r2SCAN meta-GGA gives BaNiP<sub>2</sub> in Pmma a net magnetic moment of 0.00 μB per atom.
r2SCAN+rVV10 gives CaMgBiI in P-3m1 a net magnetic moment of 0.00 μB per atom.
r2SCAN meta-GGA predicts that LaMnC in P4/nmm (remark: the magnetic order is undecided) has a net magnetic moment of 0.58 μB per atom.
r2SCAN meta-GGA predicts that anti-K2NiF4-type Sr<sub>4</sub>Sb<sub>2</sub>O has a net magnetic moment of 0.00 μB per atom.
PBE+U gives NiMn<sub>4</sub>Fe<sub>3</sub>O<sub>8</sub> in R-3 a net magnetic moment of 0.00 μB per atom.
GGA-PBE gives Ca<sub>2</sub>YAs<sub>2</sub> in P-3m1 a net magnetic moment of 0.00 μB per atom.
r2SCAN meta-GGA predicts that Ta3Ge in I-4 has a net magnetic moment of 0.00 μB per atom.
r2SCAN+rVV10 gives GdO(OH) in P6<sub>3</sub>mc a net magnetic moment of 0.00 μB per atom.
r2SCAN+U gives Cs<sub>2</sub>TlMoF<sub>6</sub> in Fm-3m a net magnetic moment of 0.30 μB per atom.
r2SCAN meta-GGA predicts that Cs<sub>2</sub>K<sub>2</sub>OsO<sub>4</sub> in C2/m has a net magnetic moment of 0.00 μB per atom.
r2SCAN meta-GGA predicts that Tm5CuSi2 in Cmcm (remark: 4f moments left out) has a net magnetic moment of 0.00 μB per atom.
r2SCAN meta-GGA predicts that ThMnSi in Pnma has a net magnetic moment of 0.00 μB per atom.
GGA-PBEsol gives CoPd<sub>2</sub>Hg in I4/mmm a net magnetic moment of 0.56 μB per atom.
r2SCAN+D4 predicts that P<sub>2</sub>S<sub>8</sub> in P1 has a net magnetic moment of 0.00 μB per atom.
r2SCAN+rVV10 predicts that BaCuScTe<sub>3</sub> in Cmcm has a net magnetic moment of 0.00 μB per atom.
r2SCAN meta-GGA gives BaAgF<sub>4</sub> in Cmc2<sub>1</sub> a net magnetic moment of 0.00 μB per atom.
r2SCAN meta-GGA gives TiFeNiAl in P4/nmm (remark: the magnetic order is undecided) a net magnetic moment of 0.00 μB per atom.
r2SCANh predicts that Rb<sub>2</sub>SnO<sub>3</sub> in Cmcm has a net magnetic moment of 0.00 μB per atom.
GGA-PBE predicts that VBO<sub>3</sub> in C2/m has a net magnetic moment of 0.00 μB per atom. When VBO3 (R-3c) is measured, the net moment is 0.362 μB/atom (from static magnetisation).
GGA-PBE gives SrMgGe in P4/nmm a net magnetic moment of 0.00 μB per atom.
r2SCAN meta-GGA predicts that Y<sub>2</sub>Ti<sub>2</sub>O<sub>5</sub>Se<sub>2</sub> in I4/mmm has a net magnetic moment of 0.00 μB per atom.
GGA-PBE gives Mg2Nb4O7 in P4/mmm a net magnetic moment of 0.00 μB per atom.
r2SCAN+rVV10 predicts that Pb<sub>6</sub>LaO<sub>7</sub>Br in Cmcm has a net magnetic moment of 0.00 μB per atom.
optB86b-vdW predicts that Cs<sub>5</sub>TlPo<sub>2</sub>S in Amm2 has a net magnetic moment of 0.00 μB per atom.
r2SCAN+rVV10 predicts that KMn<sub>2</sub>PTe in I4mm has a net magnetic moment of 0.00 μB per atom.
r2SCAN+D3 predicts that NaAlSi<sub>5</sub> in Cmc2<sub>1</sub> has a net magnetic moment of 0.00 μB per atom.
r2SCAN meta-GGA gives Na<sub>3</sub>FeP<sub>2</sub> in Ibam a net magnetic moment of 0.00 μB per atom.
GGA-PBE predicts that Be<sub>4</sub>Al<sub>4</sub>C<sub>5</sub> in R3m has a net magnetic moment of 0.00 μB per atom.
r2SCAN+rVV10 gives Pd<sub>3</sub>BrCl<sub>5</sub> in Cm a net magnetic moment of 0.00 μB per atom.
r2SCAN meta-GGA predicts that CsICl in I4/mmm has a net magnetic moment of 0.00 μB per atom.
rev-vdW-DF2 gives Pb<sub>3</sub>Bi<sub>2</sub>Te<sub>6</sub> in R-3m a net magnetic moment of 0.00 μB per atom.
r2SCAN meta-GGA gives SrMg<sub>2</sub> in Fd-3m a net magnetic moment of 0.00 μB per atom.